Calculated properties

When GdRu4Si3B (P4/nmm) is calculated with GGA-PBE, the atomic volume is 14.0 Å³ per atom. When Tl2PbO2 (P-3m1) is calculated with r2SCAN+rVV10, the atomic volume is 20.7 Å³ per atom. We ran GGA-PBE on Rb2ZrSe3 (Cmc21) and found that its atomic volume is 36.0 Å³ per atom. When Cs3Bi2Br9 (P-3m1) is measured, the volume is 38.79 Å³/atom (diffraction). We ran r2SCAN+rVV10 on cesium bismuth bromide (P-3m1) and found that its atomic volume is 37.8 Å³ per atom. When K2NiCl6 (Fm-3m) is calculated with r2SCAN+rVV10, the atomic volume is 23.5 Å³ per atom. We ran r2SCAN+U+rVV10 on Cs3Fe2I2Cl7 (C2/m) and found that its atomic volume is 31.4 Å³ per atom. We ran r2SCAN meta-GGA on Sc3PtAu3Al2 (Amm2) (spin-paired calculation) and found that its atomic volume is 18.3 Å³ per atom. As measured, ZrCl2 (R3m) has a volume of 21.33 Å³/atom (diffraction). When zirconium dichloride (Pnma) is calculated with r2SCAN+D3, the atomic volume is 22.4 Å³ per atom. Measurements on Ag2BaGeSe4 (I222) find a volume of 26.44 Å³/atom (diffraction). When Ag2BaGeSe4 (I222) is calculated with HSE06 hybrid DFT, the atomic volume is 27.4 Å³ per atom. We ran rev-vdW-DF2 on bismuth telluroiodide (P3m1) and found that its atomic volume is 38.3 Å³ per atom. When antiperovskite Ca3TlN is calculated with r2SCAN meta-GGA, the atomic volume is 23.7 Å³ per atom. When YNiAs (P63/mmc) is calculated with GGA-PBE, the atomic volume is 18.4 Å³ per atom. We ran r2SCAN meta-GGA on NiFe2S4 (Imma) and found that its atomic volume is 16.9 Å³ per atom. When Mo5CoB4 (P4/m) is calculated with GGA-PBE, the atomic volume is 10.9 Å³ per atom. When W6Ni7Be16 (Fm-3m) (spin-paired calculation) is calculated with r2SCAN meta-GGA, the atomic volume is 9.9 Å³ per atom. We ran r2SCAN meta-GGA on U2CS (C2/m) and found that its atomic volume is 18.7 Å³ per atom. When SrLa2Al2O7 (I4mm) is calculated with r2SCAN meta-GGA, the atomic volume is 11.9 Å³ per atom. When AgVF7 (Imma) is calculated with r2SCAN+U, the atomic volume is 15.6 Å³ per atom. We ran r2SCAN+rVV10 on Li7NdC2 (P4/mmm) and found that its atomic volume is 17.8 Å³ per atom. When CoFeF6 (P21/c) is calculated with HSE06 hybrid DFT, the atomic volume is 13.5 Å³ per atom. When La2Ga2I (P63/mmc) is calculated with GGA-PBE, the atomic volume is 28.6 Å³ per atom. Experiment gives BiI (C2/m) a volume of 39.31 Å³/atom (diffraction). When α-bismuth monoiodide is calculated with HSE06+D3, the atomic volume is 37.5 Å³ per atom. When NiMnO2 (R-3m) is calculated with r2SCAN+U, the atomic volume is 10.0 Å³ per atom. When Rb2MgHgBr6 (P4/m) is calculated with r2SCAN meta-GGA, the atomic volume is 31.9 Å³ per atom.